crystal & space group & system & experimental value & theory & remark & calculated min. direct gap [eV] \\
\hline
chlorargyrite (silver(I) chloride) & - & (0 0 1)-oriented surface, 16.3 Å thin film & bulk AgCl (Fm-3m): smallest direct gap 5.15 eV & r2SCAN & - & 2.681 \\
(11-20) trigonal GaBP2 surface & #156 & 3.5 Å thin film & - & PBEsol & - & 1.524 \\
(0 0 1) monoclinic K2SnBr4 surface & #12 & 15.7 Å thin film & - & HISS & - & 3.631 \\
(1 1 0) tetragonal ordered Hg0.5Zn0.5Te surface & #122 & 6.7 Å thin film & - & PBEsol & - & 1.237 \\
monoclinic ZrSe2I2 & #12 & free-standing 2D crystal, 4 ML & - & r2SCAN+D3(BJ) & doubtful: the cell may not be fully relaxed & 1.439 \\
(1 1 0) monoclinic Ba4SbBr5 surface & #12 & 9.5 Å thin film & - & HSE12 & - & 2.523 \\
monoclinic LuVO4 (lutetium vanadate) & #13 & (0 0 1)-oriented surface, 7.6 Å thin film & bulk LuVO4 (I41/amd): band gap 3.8 eV (single crystal) & r2SCAN & - & 2.773 \\
orthorhombic Sb2OS2 (antimony oxysulfide) & #36 & (1 1 0)-oriented surface, 3.7 Å thin film & - & PBEsol & - & 1.713 \\
(0 0 1) triclinic Sc2GeTe4 surface & #2 & 12.8 Å thin film & - & HSE06 & - & 1.220 \\
AgAlTe2 & Pmn21 & (010) surface, 8.8 Å film & bulk AgAlTe2 (I-42d): band gap 2.35 eV & r2SCAN & - & 0.964 \\
Tl2HgGeTe4 & I-42m & (100) surface, 8.3 Å film & - & HSE06 & - & 1.685 \\
(0 1 0) monoclinic Pb3S2Se surface & #11 & 8.4 Å thin film & - & HSE12s & - & 2.013 \\
trigonal CoCl3 (cobalt trichloride) & #162 & free-standing 2D crystal, 1-layer-thick film & - & HISS & - & 4.161 \\
(0 1 0) monoclinic Sc4N2Se3 surface & #12 & 7.3 Å thin film & - & HSEsol & - & 2.412 \\
trigonal Cs2SnCl6 (cesium hexachlorostannate(IV)) & #164 & - & Cs2SnCl6 (vacancy-ordered double perovskite, Fm-3m): band gap 3.9 eV & HISS & - & 4.827 \\
(10-10) trigonal AlGeO3 surface & #162 & 4.2 Å thin film & - & vdW-DF & - & 2.856 \\